Crystal; Space group; measured; Functional; Mean atomic volume [Å³/atom]
orthorhombic CaLa2NiO6; #36; -; r2SCAN+U; 15.3
triclinic K2CuAuCl6; #2; -; HSEsol; 26.5
tetragonal Ag2TcI2Cl4; #139; -; r2SCAN+rVV10; 26.6
rhombohedral Hf3Pd4; #148; -; r2SCAN meta-GGA; 17.6
monoclinic Li2BaBeAs2; #12; -; r2SCAN meta-GGA; 23.4
cubic K2TcI6; #225; K2TcI6 (P21/c): volume 38.60 Å³/atom (diffraction); r2SCAN+rVV10; 38.8
cubic Hg3Te2Br2; #199; volume 31.01 Å³/atom (diffraction); r2SCAN+D4; 32.0
hexagonal Ba2AuN; #194; -; r2SCAN+rVV10; 27.6